Computed values

formula	symmetry	method	result	experiment
Sb$_2$SiO$_5$	Cmc2$_1$	MACE-MPA-0 (machine-learned potential)	volume 14 Å³ per atom	-
Ba$_4$PI$_4$Br	C2/m	r²SCAN	mean bond length at the I site for 3-fold coordination 3.466 angstrom; mean bond length at the Br site for 3-fold coordination 3.415 angstrom	-
Ba2Sr2AsSbCl2	P2/m	HSE06	theoretical VBM–CBM gap 1.5 eV	-
ScPb$_2$NbO$_6$	Amm2	GW (G₀W₀@PBE)	theoretical VBM–CBM gap 4.1 eV	ScPb2NbO6 (alloy, Pm-3m): band gap 3.2 eV (optical absorption edge)